rVV10 gives Mo4S3SeTe4 in P3m1 (remark: without LO-TO splitting) an ω_max(Γ) of 404 cm^-1.

PET-MAD-S 1.6 (machine-learned potential) gives Sr2Sn in Fm-3m a shear modulus (VRH average) of 15.26 GPa, a Young's modulus E in the Hill approximation of 37.56 GPa, an elastic tensor component C11 of 52.77 GPa, an elastic tensor component C12 of 8.42 GPa, an elastic tensor component C44 of 11.84 GPa and a ν_H of 0.230.

DFT (r2SCAN) gives SrAlO3 in Pm-3m ([110], [001] shear strain component = +4.5%) a ⟨d_NN⟩ of 2.048 Å, a d_min(Al–first shell) of 1.899 Å and a maximum first-shell bond length around aluminum of 1.899 Å.

DD-r2SCANH gives HfSi5C6 in R3 a theoretical min. direct gap of 3.201 eV.

hybrid DFT (HSE06) gives OsAsSe in P21/c a mean distance d_avg of the 6 nearest atoms from the Os site of 2.463 Å.

optB88-vdW predicts that YScTa in I4mm has a DOS within ~0.2 eV of E_F of 1.194 states/eV per atom and an avg. Fermi velocity v_F of 2.721 10⁵ m/s.

hybrid DFT (HSE06) gives Y2Al2Se in R-3m a theoretical band-gap energy of 0.00 eV.

DFT (PBEsol) gives La2Fe2Si2C in C2/m a theoretical band-gap energy of 0.00 eV.

hybrid DFT (HSE06) gives Cu2SiSe3 in Imm2 (under 0.5 GPa pressure) (remark: doubtful) a theoretical min. direct gap of 0.670 eV.

GAM predicts that MgPd3Pt2 in P-3m1 has a theoretical band-gap energy of 0.00 eV.

MACE-MPA-0+D3(BJ) (machine-learned potential) predicts that ZnAl2GeO6 in P-3m1 has a wavenumber of the lowest-lying optical phonon at the Brillouin zone centre (negative if imaginary) of 65.26 cm^-1.

DFT (PBEsol) gives Ba3Sr3As4P2 in P-62m (remark: without LO-TO splitting) an ω_max(Γ) of 367 cm^-1.

hybrid DFT (HSE06) gives TaWNb4 in Cmmm a ΔH_f of 0.00 eV/atom.

As measured, unstrained LaTaO4 (Cmc21) has a volume of 13.72 Å³/atom (diffraction). r2SCAN+SOC gives LaTaO4 in Cmc21 ((100)-plane biaxial strain: -1.5%) a cell volume per atom of 13.4 Å^3/atom.

PBEsol0+SOC gives Zn2SnGeN4 in I-4 (ε_[001] = +1%, uniaxial) a theoretical band-gap energy of 2.59 eV.

MACE-MPA-0 (machine-learned potential) predicts that Pb4SnSe2Te3 in R3m (-1.5% biaxial strain in the (0001) plane) has a wavenumber of the lowest-lying optical phonon at the Brillouin zone centre (negative if imaginary) of 28.99 cm^-1.

vdW-DF-cx predicts that Sc2Sn in P63/mmc has a cell volume per atom of 22.1 Å^3/atom.

MACE-MPA-0 (machine-learned potential) gives CsKAgSb in P21/m ((001)-plane biaxial strain: -3.6%) (remark: without LO-TO splitting) an ω_max(Γ) of 187 cm^-1.

DFT (PBEsol) predicts that TaMo8 in I4/mmm (+0.75% shear strain between [001] and [100]) (remark: without LO-TO splitting) has an ω_max(Γ) of 275 cm^-1.

SevenNet-0 (machine-learned potential) predicts that MgGa2GeN4 in Pm (remark: without LO-TO splitting) has an ω_max(Γ) of 767 cm^-1.

PBEsol0+SOC gives Mg2AsP7 in P1 ((001)-plane biaxial strain: -2%) a theoretical band-gap energy of 1.52 eV.

DFT (PBEsol) predicts that Al3B3As4Sb2 in P3m1 ((0001)-plane biaxial strain: +1.5%) has a theoretical band-gap energy of 0.00 eV.

DFT (PBEsol) predicts that Rb2La2SSe3 in P3m1 (on the lattice of Cs2La2SSe3) has a theoretical min. direct gap of 2.511 eV.

hybrid DFT (HSE06) predicts that Mg2InGa in P4/mmm has a cell volume per atom of 20.9 Å^3/atom.